{"compound": "Ga3Np", "space_group": "P4/mmm, no. 123", "system": "ε = +2.25% along [110], all other strain components zero", "method": "PBEsol", "remark": "not the ground state", "mean density of states in a window of roughly ±0.4 eV centred on E_F [states/eV per atom]": 1.740, "largest on-site spin moment [μ_B]": 3.353, "strain energy [meV per atom]": 4.687, "σ (uniaxial, tension positive) [GPa]": 3.482, "experiment": "unstrained Ga3Np (Pm-3m): ordered moment 1.56 μB (polycrystal, for Np, 237Np Mössbauer hyperfine field)"}
{"compound": "SnMo2ZrTe8", "space_group": "P2/m, no. 10", "system": "pressurized to 4 GPa", "method": "LDA", "mean density of states in a window of roughly ±0.4 eV centred on E_F [states/eV per atom]": 0.650}
{"compound": "CoZrSi", "space_group": "Pnma, no. 62", "system": "(100)-plane biaxial strain: -1.5%", "method": "PBEsol", "mean density of states in a window of roughly ±0.4 eV centred on E_F [states/eV per atom]": 0.693, "strain energy [meV per atom]": 7.353, "mean in-plane stress σ_∥ (positive = tensile) [GPa]": -5.524}
{"compound": "Ta4CrW3N4", "space_group": "I4mm", "method": "LDA", "mean density of states in a window of roughly ±0.4 eV centred on E_F [states/eV per atom]": 0.303}